First-principles data

ZnIn2Se4 in #39 was studied in HSE06@PBE, where its calculated band gap E_g equals 1.74 eV. Measurements on ZnIn2Se4 (phase not stated) find a band gap of 1.82 eV (one of three discrepant reported values). Within HSE06@PBE, Sr3GaN3 in #176 is found to have a calculated band gap E_g of 1.46 eV. Within GGA-PBE, the (10-10) surface of D019 MoCo3 in P63/mmc (8.8 Å film) is found to have a calculated band gap E_g of 0.00 eV. Within HSE, Gd2LuScO6 in P21/c is found to have a calculated band gap E_g of 6.27 eV. In2AlN3 in #36 was studied in GGA-PBE, where its calculated band gap E_g equals 0.50 eV. Sn2Ge3Se2TeS2 in #8 was studied in HSE, where its calculated band gap E_g equals 0.60 eV. Within r²SCAN, TaMoSe4 in #12 is found to have a calculated band gap E_g of 0.00 eV. A 2D slab of CrBr3 in #148 (2 layers) was studied in LDA (VWN), where its calculated band gap E_g equals 1.23 eV. Measurements on bulk CrBr3 (R-3) find an optical gap of 1.48 eV (1.6 K, photoluminescence). WN(10-10) in #186 (7.5 Å film) was studied in r2SCAN+SOC, where its calculated band gap E_g equals 0.00 eV. Within HSE06@PBE, the (010) surface of Ge5Si in Imm2 (12.0 Å film, hydrogen-capped) is found to have a calculated band gap E_g of 1.36 eV. ordered CdS0.5Te0.5(11-20) in #160 (4.4 Å film) was studied in rSCAN, where its calculated band gap E_g equals 2.36 eV. Within r2SCAN+rVV10, Ru2PtNi2Al5(110) in #123 (4.3 Å film) is found to have a calculated band gap E_g of 0.00 eV. ordered Mg0.5Zn0.5O(11-20) in #160 (4.9 Å film) was studied in GGA-PBEsol, where its calculated band gap E_g equals 2.13 eV. In experiments on Mg0.5Zn0.5O (alloy, P63mc), the band gap is 4.5 eV (film). Within GGA-PBE, the (11-20) surface of SnCdTe2 in R-3m (4.5 Å film) is found to have a calculated band gap E_g of 0.84 eV. A 2D slab of β-GaS (1 layer) was studied in DFT-LDA, where its calculated band gap E_g equals 2.48 eV. In the lab, GaS (hexagonal layered, P63/mmc) shows an optical gap of 3.02 eV (few layers, film, 2 layers, UV-visible absorption spectroscopy). The (001) surface of Pt in Fm-3m (11.8 Å film) was studied in GGA-PBEsol, where its calculated band gap E_g equals 0.00 eV. In the lab, bulk Pt (Fm-3m) shows a band gap of 0 eV (a metal, no gap). A 2D slab of In2O2ClBr in #25 (2 layers) was studied in PBE+D3(BJ), where its calculated band gap E_g equals 2.11 eV. InCu3O2(0001) in #166 (13.0 Å film) was studied in GGA-PBEsol, where its calculated band gap E_g equals 0.23 eV. A sheet of MgAl2H8 in P-3m1 (3 layers) was studied in SCAN, where its calculated band gap E_g equals 5.19 eV. Within HSE, Y2O2Te in #139 is found to have a calculated band gap E_g of 1.70 eV. Within rev-vdW-DF2, W in Im-3m is found to have a calculated band gap E_g of 0.00 eV. Experimentally, W (Im-3m) has a band gap of 0 eV (a metal, no gap). Within HSE, ordered Mg0.5Zn0.5Se(10-10) in #186 (7.2 Å film) is found to have a calculated band gap E_g of 2.62 eV. Within PW91, In2Bi in #194 is found to have a calculated band gap E_g of 0.00 eV. A 2D slab of ordered Hf0.5Zr0.5Se2 in #12 (2 layers) was studied in PBE0@PBE, where its calculated band gap E_g equals 1.75 eV. Within HSE06@PBE, a sheet of Ga4Se3S in Cm (2 layers) is found to have a calculated band gap E_g of 2.49 eV. Within HSE, Mg2AsI(11-20) in #160 (8.8 Å film) is found to have a calculated band gap E_g of 2.00 eV. Within HSE03, the (0001) surface of MoSnSi in P3212 (7.0 Å film) is found to have a calculated band gap E_g of 0.00 eV. Within GGA-PBEsol, Ir3Pd in #221 is found to have a calculated band gap E_g of 0.00 eV. CaBe2Ge2(100) in #129 (3.9 Å film) was studied in rSCAN, where its calculated band gap E_g equals 0.00 eV. Within WC, a 2D slab of orthorhombic GeSe (2 layers) is found to have a calculated band gap E_g of 0.95 eV. In experiments on GeSe (Pnma), the band gap is 1.26 eV (nanostructure, 4 layers, diffuse reflectance). Within r²SCAN, Ge3C(11-20) in #160 (7.3 Å film) (remark: doubtful: the gap is so narrow that the bands may be crossed or inverted) is found to have a calculated band gap E_g of 0.12 eV. Within HSE06@PBE, monoclinic GaAlO3(100) in #12 (17.5 Å film) is found to have a calculated band gap E_g of 5.02 eV. Experiment gives GaAlO3 (alloy, R-3c) a band gap of 6.45 eV (film, XPS energy-loss onset).